Calculated properties

GLLB-SC gives Rb2Sn2O3 (space group R-3m) (+0.5% biaxial strain in the (0001) plane) a calculated band gap of 2.7 eV. HSE06@PBE gives InAl7N8 (space group P3m1) (on the lattice of GaAl7N8) a calculated band gap of 2.7 eV. MACE-MPA-0 (machine-learned potential) gives InSc3N4 (space group Pm-3m, No. 221) (at 20 GPa) (remark: without LO-TO splitting) a highest zone-center phonon of 565 cm-1. GGA-PBE gives SnGeO4 (space group Cmmm, No. 65) (+1.6% [100] uniaxial strain, lateral dimensions fixed) (remark: without LO-TO splitting) a highest zone-center phonon of 729 cm-1. PET-OMat-S (machine-learned potential) gives PbGe3 (space group P-4m2) a bulk modulus of 46 GPa. DFT-LDA gives AlCo (space group R-3m, No. 166) ((0001) biaxial strain, ε = -0.5%) a magnetic moment of 0.6 μB/atom. r²SCAN gives RuHfBa2O6 (space group P4/mmm, No. 123) ((001) biaxial strain, ε = -0.8%) (remark: not the ground state) a calculated band gap of 0.0 eV. GGA-PBEsol predicts that Pd2Pt2GeSi3 (space group Pm, No. 6) ((001) biaxial strain, ε = -0.8%) has a volume of 15 Å³/atom. BLYP gives Ba2Bi2O5 (space group P21/c) (+1.2% biaxial strain in the (001) plane) a hole mass (harmonic mean over directions) of 1.531 m_e. DFT-LDA predicts that PbSnSr6O2 (space group Fm-3m, No. 225) (remark: doubtful: it includes the strain energy of another functional's geometry) has a formation energy of -1.7 eV/atom. GGA-PBEsol predicts that W3Al (space group Immm) has a density of states within about 0.2 eV of the Fermi level of 0.674 states/eV per atom and a mean Fermi velocity of 3.979 10⁵ m/s. GGA-PBEsol predicts that Ti7C2N5 (space group C2/m, No. 12) (C2/m configuration, 43% heteroatomic pairs) has a volume of 9 Å³/atom. GGA-PBEsol predicts that PbGeC2 (space group P-4m2, No. 115) (+2% [110] uniaxial strain, lateral dimensions fixed) has an energy relative to the unstrained cell of 3.859 meV/atom and a uniaxial stress, positive in tension of 4.294 GPa. GGA-PBEsol predicts that ThCr2Si2-type LaCo2P2 (space group I4/mmm) (spins alternating (001) planes) has a density of states within about 0.4 eV of the Fermi level of 0.783 states/eV per atom, a largest spin moment on one atom of 0.291 μB and an energy relative to the ferromagnetic start of 0.38 meV per Co atom. Experiment gives LaCo2P2 (I4/mmm) an ordered moment of 0.46 μB (single crystal, for Co, 2 K, spontaneous magnetisation per Co). DFT-LDA predicts that TiZrN (space group Cmmm, No. 65) (uniaxially strained by +2% along [010]) has a density of states within about 0.2 eV of the Fermi level of 0.594 states/eV per atom. r²SCAN predicts that AgCl (space group F-43m) has an energy relative to the Cmcm structure of 21.35 meV/atom. r²SCAN gives Ag2SiO3 (space group P21/m) (on the lattice of Ag2CO3) (remark: without LO-TO splitting) a highest zone-center phonon of 1165 cm-1. GGA-PBE predicts that TiZrSr2O6 (space group I4/m, No. 87) has a formation energy of -3.2 eV/atom. HSE06@PBE predicts that CdGa2Se4 (space group Fmm2) has a calculated band gap of 1.8 eV. In experiments on CdGa2Se4 (I-4), the band gap is 2.43 eV (single crystal, photoelectric measurements). PET-OMat-S (machine-learned potential) gives Ni4GeSi3 (space group Pm, No. 6) (remark: without LO-TO splitting) a highest zone-center phonon of 391 cm-1. RPBE gives Cu3PdAs2 (space group P-4m2, No. 115) a density of states within about 0.2 eV of the Fermi level of 0.343 states/eV per atom. Stillinger-Weber (force field) predicts that HgCdSSe (space group P3m1, No. 156) has an elastic constant C44 of 25.12 GPa, a Poisson's ratio (Hill average) of 0.297, a longitudinal speed of sound in a polycrystal of 3.801 km/s, a transverse speed of sound in a polycrystal of 2.042 km/s and an elastic Debye temperature of 228.1 K. GGA-PBE gives BaSc2B2O7 (space group R32) (remark: doubtful) a hole mass (harmonic mean over directions) of 2.697 m_e. PW91 predicts that a two-dimensional structure of MoS2 has an electron affinity of 4.4 eV.